Calculated properties

formula	space group	system	functional	result	experimental value
Ge3N8Si3	#5	-	GGA-PBEsol	cell length a 9.399 Å; b 6.664 Å; unit-cell edge length c 6.600 Å	-
O6SbSn2Tl	#38	-	GGA-PBEsol	atomic volume 13.8 Å3/atom	-
Li2Na2S3Se	#156	-	revPBE	directional harmonic mean hole mass ⟨1/mh*⟩⁻¹ 1.550 m_e	-
L10 CoPt	P4/mmm	(110) surface, 5.7 Å film	rVV10	net magnetization 1.23 Bohr magnetons per atom	-
MoSTe3W	#44	-	rev-vdW-DF2	conduction-band effective mass 0.61 m_e	-
Al2Cd	I4/mmm	(100) surface, 6.1 Å film	GGA-PBE	E_vac − EF 4.31 eV	-
alpha-germanium monosulfide	-	-	optB88-vdW	directional harmonic mean hole mass ⟨1/mh*⟩⁻¹ 0.504 m_e	hole mass 2.44 m_e (orthorhombic layered, along c, 77 K, ARPES)
Hf6Al2CN	C2/m	neutral Hf vacancy (next to 1 C and 1 N), 30-atom cell	GGA-PBE	near-Fermi-level density of states (DOS, window half-width ≈ 0.4 eV) 0.590 states/eV per atom	-